| Formula | Symmetry | Case | expt. | Theory | Theoretical band gap [eV] |
|---|---|---|---|---|---|
| zinc orthosilicate phase II | - | +3.6% strain along the [001] axis, no transverse cell relaxation | unstrained Zn2SiO4 (willemite, R-3): band gap = 5.4 eV | GGA-PBE | 2.65 |
| cadmium difluoride (CdF2) | P42/mnm | - | CdF2 (Fm-3m): band gap = 8.0 eV (approximate value) | HSE | 4.94 |
| BaSrZr2O6 | Amm2 | - | - | vdW-DF2 | 3.34 |
| Ge5SiP6 | Cm | +2.4% strain along the [100] axis, no transverse cell relaxation | - | PBE0@PBE | 1.29 |
| tantalum(IV) selenide (TaSe2) | P63/mmc | - | band gap = 0 eV (a metal, no gap) | GGA-PBE | 0.00 |
| Sn2GeSiO8 | C2 | uniaxially strained by -1.5% along [100] | - | HSE06@PBE | 4.39 |
| ordered Sn0.5Ge0.25Si0.25 | R3m | - | - | PBE0 | 0.78 |
| MoSeTe | - | freestanding sheet | - | HSE | 1.76 |
| epsilon-indium(II) selenide | - | -0.8% (0001) biaxial strain | unstrained InSe (P-6m2): band gap = 1.31 eV (4 K, near-band-edge photoluminescence peak) | r²SCAN | 0.85 |
| hafnium oxysulfide (HfOS) | P213 | - | - | HSE06@PBE | 4.10 |
| Pb2AlNbO6 | Pmm2 | - | - | HSE06@PBE | 2.71 |
| LaY3O6 | Cm | - | - | SCAN | 4.54 |